Simulation summary

According to MACE-MPA-0 (machine-learned potential), Mn₂Fe₄Al₅Sn (Imm2) has a bulk modulus B0 of 101 GPa.
At the HISS level, LuYPd₄Al₂ (P-6m2) shows a calculated band gap of 0.00 eV.
According to PET-OMAD-S (machine-learned potential), Ti₅Pt₃ (Im-3m) has a volume of 15.4 Å3/atom.
According to PBEsol, MgLa₂ZrO₆ (C2/m) has a minimum optical phonon frequency ω_min at the Γ point (imaginary modes negative) of 65.83 1/cm, an average high-frequency dielectric constant of 4.838 and a long-wavelength index of refraction (isotropic average) of 2.200.
Experimentally, Zr3In (Pm-3m) has a volume of 22.18 Å³/atom (diffraction). At the r2SCAN level, Zr₃In (Pm-3n) shows a volume of 22.5 Å3/atom.
According to r2SCAN, Li6S2Se (I4/mmm) (remark: without LO-TO splitting) has a highest phonon wavenumber at q = 0 (without LO–TO splitting) of 484 1/cm.
At the r2SCAN level, KSbO₂ (C2/c) shows a volume of 18.8 Å3/atom.
According to r2SCAN, Sc2CuAl (Amm2) has a volume of 19.0 Å3/atom.
At the r2SCAN level, CdO (I4/m) (+2.4% uniaxial strain along [100]) shows an energy relative to the unstrained structure of 1.568 meV per atom and a uniaxial stress (+ tensile, − compressive) of 1.195 GPa.
At the r2SCAN level, BaHgZn2Ga (Imm2) (at 2 GPa) shows a volume of 22.6 Å3/atom.
According to HISS, ordered Sn₀.₅Ge₀.₂Si₀.₃ (R3m) has a volume of 27.4 Å3/atom.
At the PET-OMAD-S (machine-learned potential) level, ordered Ta₀.₇₅Nb₀.₂₅As (C2) (remark: without LO-TO splitting) shows a highest phonon wavenumber at q = 0 (without LO–TO splitting) of 289 1/cm.
According to LDA, YFe₂Ga₂C (P4/mmm) ((001) biaxial strain, ε = -1.5%) has a DOS near EF (about ±0.2 eV) of 0.589 states/eV per atom, an energy relative to the unstrained structure of 8.219 meV per atom and a mean in-plane normal stress in the tension-positive convention of -7.171 GPa.
When NiO (R-3m) is measured, the ordered moment is 2 μB (rhombohedral, for Ni, neutron diffraction). According to BLYP, NiO (R-3m) has a largest single-site spin moment (m_max) of 1.336 μB.
At the PBEsol level, Fe₅Co (Cmmm) shows a DOS near EF (about ±0.2 eV) of 0.802 states/eV per atom, a spin polarization near EF of 28.56 % and a largest single-site spin moment (m_max) of 2.467 μB.
According to r2SCAN, Be₃Zn₅S₈ (P3m1) has a minimum optical phonon frequency ω_min at the Γ point (imaginary modes negative) of 39.29 1/cm, a κL (⊥ c, 300 K) of 17.73 W/m·K and an orientation-averaged phonon thermal conductivity at 300 K for isotopically pure material of 16.95 W/m·K.